Simulation summary

1. cubic perovskite CsPbF3, +2% (001) biaxial strain: WC lowest optical phonon at the zone centre (negative if imaginary) -48.56 cm⁻¹
2. Ni2AgSn (Fm-3m, #225), +2.4% (110) biaxial strain: PET-OMat-S (machine-learned potential) volume 15.1 Å³ per atom
3. Al2CS (R3m, #160), -1% uniaxial deformation along [1-100]: HSE06@PBE calculated band gap 1.72 eV
4. Sn2ZrTiO6 (P4/mmm): mBJ (remark: doubtful) mean electron mass 0.91 electron masses
5. InGaAsBi (Pmm2, #25): revTPSS (remark: doubtful) density of states within about 0.2 eV of the Fermi level 0.091 states/eV per atom
6. AuCuBi (P4/nmm, #129): DFT (PBEsol) volume 19.5 Å³ per atom
7. CdGe2Cl6 (P-3m1): DFT-LDA bulk modulus 26 GPa
8. SrHfCu10 (P6/mmm), -1.5% biaxial strain in the (10-10) plane: DFT-LDA volume 13.3 Å³ per atom
9. Y3GaAlN5 (Cm, #8): DFT (PBEsol) mean electron mass 0.33 electron masses
10. MgCdZn3O5 (R3m): DFT (r2SCAN) (remark: doubtful: it includes the strain energy of another functional's geometry) energy of formation -1.77 eV per atom
11. elpasolite Cs2LiYCl6, -2.4% uniaxial deformation along [001]: HSE06@PBE calculated smallest direct gap 6.522 eV [measured: unstrained Cs2LiYCl6 (Fm-3m): band gap 7.5 eV (estimate from optical spectroscopy)]
12. AuCuSn2 (P-3m1), +0.75% uniaxial strain along [1-100]: DFT (PBE) mean transverse strain -0.310 %